According to rev-vdW-DF2, InZn2YMg in F222 has a calculated energy gap of 0.00 eV.
At the rigid-ion Morse (force field) level, SrCu2O2 in I41/amd (+1.5% biaxial strain in the (001) plane) (remark: doubtful: it relaxed to a cell whose proportions differ from the given one's by over 8%) shows a ΔE vs. the undeformed cell of 1.718 meV/atom and a mean in-plane normal stress in the tension-positive convention of 1.292 GPa.
According to LDA, ordered Al0.75Ga0.25P0.25As0.75 in R3m has a calculated minimum direct energy gap of 1.226 eV.
According to PBEsol+DMFT, Mn2RhB2 in Cmmm (+3% shear strain between [010] and [001]) has a largest lasting magnetic moment of any d shell in the paramagnetic regime of 2.371 Bohr magnetons and a maximum instantaneous local moment of a d shell of 2.886 Bohr magnetons.
According to HSE06, In2SnTe in I-42d has a calculated energy gap of 0.24 eV.
At the HSE06 level, chalcopyrite ZnSiAs2 shows a calculated energy gap of 1.79 eV. In the lab, it shows a band gap of 1.74 eV (chalcopyrite, 298 K, pseudodirect).
At the rev-vdW-DF2 level, PdNb2 in Fmmm shows a density of states within about 0.2 eV of the Fermi energy of 0.713 states/eV per atom and a mean carrier speed at the Fermi energy of 5.071 10⁵ m/s.
At the GGA-PBEsol level, V2ZrB6 in P6/mmm (remark: without LO-TO splitting) shows a highest optical phonon frequency at Γ of 992 cm⁻¹.
At the r²SCAN level, MnP-type PtGe in Pnma shows a V/N of 16.4 Å3/atom. Experiment gives it a volume of 16.08 Å³/atom (diffraction).
According to PET-OMat-S (machine-learned potential), ordered Mo0.75W0.25N in P-6m2 (+0.8% uniaxial strain parallel to [11-20]) has a V/N of 10.2 Å3/atom.
According to GGA-PBEsol, HfTa3Rh4 in Cm (+1.6% biaxial strain in the (001) plane, other dimensions held) (remark: without LO-TO splitting) has a highest optical phonon frequency at Γ of 197 cm⁻¹.
According to PET-MAD-S 1.6 (machine-learned potential), CaCu2Sn2 in C2/m has a B0 of 65 GPa.